Calculated properties

| crystal | symmetry | system | observed | theory | remark | result |
|---|---|---|---|---|---|---|
| CsCrP₂Se₇ | C2 | -0.5% [100] uniaxial strain | - | PBEsol | - | maximum spin magnetic moment on a single atom 2.866 μ_B |
| RhCu | P6̄m2 | +2% (0001) biaxial strain | - | CHGNet 0.3.0 (machine-learned potential) | - | E_strained − E_unstrained 8.471 meV per atom; average of the two in-plane principal stresses (tension taken as positive) 5.050 GPa |
| wurtzite gallium mononitride | P6₃mc | -1% [11̄00] uniaxial strain | unstrained GaN (2H, P63mc): band gap = 3.39 eV (direct) | HSE06@PBE | - | theoretical smallest valence-to-conduction band gap at the same k-point 2.915 eV |
| ZrCoP | F4̄3m | - | - | r2SCAN | - | lowest q = 0 optical phonon frequency ν_opt (minus sign if imaginary) 259.4 cm^-1 |
| ordered Cs₁.₅Rb₀.₅LiInI₆ | R3m | - | - | PET-MAD-S 1.6 (machine-learned potential) | - | lowest q = 0 optical phonon frequency ν_opt (minus sign if imaginary) 16.54 cm^-1 |
| cubic BaZrO3 | Pm-3m | +4.5% biaxial strain in the (001) plane | unstrained BaZrO3 (cubic perovskite, Pm-3m): smallest direct gap = 4.86 eV (UV-visible transmittance) | GW (G0W0 from PBE) | - | theoretical smallest valence-to-conduction band gap at the same k-point 4.442 eV |
| BaPbTi2O6 | Amm2 | +0.75% biaxial strain in the (001) plane | - | PET-OMAD-S+D3(BJ) (machine-learned potential) | - | cell volume per atom 12.3 Å³/atom |
| Co₂NiSi₆ | I4/mmm | - | - | PBEsol | - | cell volume per atom 12.6 Å³/atom |
| Sr2ZrTiO6 | I4/m | at 3 GPa | - | CHGNet 0.3.0 (machine-learned potential) | - | cell volume per atom 13.0 Å³/atom |
| RbAgO | I4/mmm | - | a = 10.025, c = 5.67 Å | r2SCAN | - | calculated density 4.748 g cm⁻³; mean NN distance 2.310 Å; a-axis lattice constant 10.05 Å; c lattice constant 5.801 Å; mean distance d_avg of the 4 nearest atoms from the Rb site 2.869 Å |
| LiCu₂ | P6/mmm | - | - | r2SCAN | doubtful | ⟨vF⟩ 9.556 10⁵ m/s |
| LuLaIr6B4 | P6/mmm | - | - | PET-OMat-S (machine-learned potential) | without LO-TO splitting | top zone-centre optical mode 717 cm^-1 |
| HgZnSnS₄ | I4̄ | - | - | HSE06@PBE | - | theoretical smallest valence-to-conduction band gap at the same k-point 2.248 eV |
| ordered Cd₀.₃₇₅Hg₀.₆₂₅S | P3m1 | - | - | PBEsol | - | cell volume per atom 25.3 Å³/atom |
| ordered TiS₀.₅SeTe₀.₅ | P3m1 | +3% (0001) biaxial strain | - | optB88-vdW | doubtful | electronic density of states near the Fermi level (within about 0.2 eV) 0.506 states/eV per atom |
| ZnTiIr₂ | Fm3̄m | -1.6% (111) biaxial strain | - | PBE | without LO-TO splitting | top zone-centre optical mode 254 cm^-1 |
| Ag₆InSn | Pmm2 | +1.5% (100) biaxial strain | - | r2SCAN | - | cell volume per atom 19.5 Å³/atom |
| TiMo₂PtS₈ | P3m1 | +1% (0001) biaxial strain | - | optB88-vdW | - | electronic density of states near the Fermi level (within about 0.4 eV) 0.314 states/eV per atom |
| Tl₂LiScF₆ | Fm3̄m | pressurized to 6 GPa | - | PBE | - | VRH shear modulus G 25.56 GPa; E_VRH 68.63 GPa; C11 94.04 GPa; C12 61.91 GPa; C44 34.90 GPa |
| ordered Mg₀.₅Zn₀.₅Se | P4/mmm | [110]–[001] shear strain: +6.75% | - | PBEsol | - | theoretical bandgap 0.00 eV |
| AlBN₂ | P3m1 | - | - | GW (G0W0 from PBE) | - | theoretical smallest valence-to-conduction band gap at the same k-point 6.468 eV |
| δ-Ni₂Al₃ | - | - | - | MACE-MPA-0 (machine-learned potential) | - | cell volume per atom 13.9 Å³/atom |
| SiWO₄ | Cmmm | - | - | revTPSS | doubtful: it includes the strain energy of another functional's geometry | enthalpy of formation -2.19 eV/atom |
| GaAl₂As₃ | Cmcm | pressurized to 6 GPa | - | PBE | - | cell volume per atom 21.1 Å³/atom |